Simulation summary

Calculations on scheelite lutetium lithium fluoride with HSEsol yield a compression modulus of 94 GPa. As measured, it has a bulk modulus of 85 GPa (tetragonal I4_1/a, Birch-Murnaghan fit to experimental P-V data).
With optB86b-vdW, we obtain for kagome-staircase nickel orthovanadate a compression modulus of 139 GPa. In the lab, it shows a bulk modulus of 139 GPa (orthorhombic kagome staircase, 298 K, third-order Birch-Murnaghan fit, synchrotron X-ray diffraction).
Calculations on caesium thiocyanate (space group Pnma) with r2SCAN+rVV10, Reuss's bound at 300 K yield a compression modulus of 13 GPa. Experimentally, it has a bulk modulus of 13.2 GPa (adiabatic).
With r2SCAN+D4, we obtain for rhodochrosite (MnCO3) (space group R-3c) a compression modulus of 112 GPa. Measurements on it find a bulk modulus of 108 GPa (compression equation of state).